GGA-PBEsol gives scheelite WSrO4 a conduction-band effective mass of 2.92 m_0.

PBEsol+DMFT predicts that MgCuO2 in Cmme has a maximum dynamically screened moment of a d shell in the paramagnetic state of 0.877 Bohr magnetons and a largest instantaneous d-shell magnetic moment of 0.942 Bohr magnetons.

HSE12 gives Pd4Zr3Si4 in Immm a theoretical energy gap of 0.0 eV.

PET-MAD-S 1.6 (machine-learned potential) gives Bi8AuPt3 in R-3 an isotropic shear modulus μ (Hill approximation) of 28.05 GPa, a Hill-averaged Young's modulus of 75.59 GPa, a c11 of 116.9 GPa, a c12 of 61.83 GPa, a c13 of 66.27 GPa and a c33 of 122.2 GPa.

HSE predicts that Au2V in Cmcm (-1.5% uniaxial deformation along [100]) (remark: doubtful) has a DOS near EF (about ±0.4 eV) of 0.321 states/eV per atom, a highest spin magnetic moment among all atomic sites of 2.509 Bohr magnetons, a strain energy of 1.658 meV atom⁻¹ and a σ_uniaxial (tensile > 0) of -2.334 GPa.

PET-OMat-S (machine-learned potential) predicts that AuHf4GeC2 in P-6m2 has an E_f of -0.8 eV/atom.

GGA-PBEsol gives Al4In2As5P in P3m1 a lowest optical phonon frequency at Γ (imaginary shown as negative) of 32.49 cm-1.

LDA gives Fe2Co5Ni in I4/mmm a volume per atom of 10 Å^3/atom.

PBEsol+SOC gives Rh4Fe in R-3m a magnetic moment per atom of 0.5 μ_B/atom.

PET-OMAD-S (machine-learned potential) gives PtTi in P213 a volume per atom of 16 Å^3/atom. In experiments on PtTi (Pm-3m), the volume is 16.26 Å³/atom (diffraction).

PET-OMat-S (machine-learned potential) predicts that Ga2CuIr2FeTi2 in P-4m2 (P-4m2-type order, 100% pairs of dissimilar atoms) has a volume per atom of 14 Å^3/atom.

LDA gives alpha-W a DOS near EF (about ±0.2 eV) of 0.476 states/eV per atom, an average vF of 8.379 10⁵ m/s and a relative energy E_rel (reference: Pm-3n structure) of -102.5 meV atom⁻¹.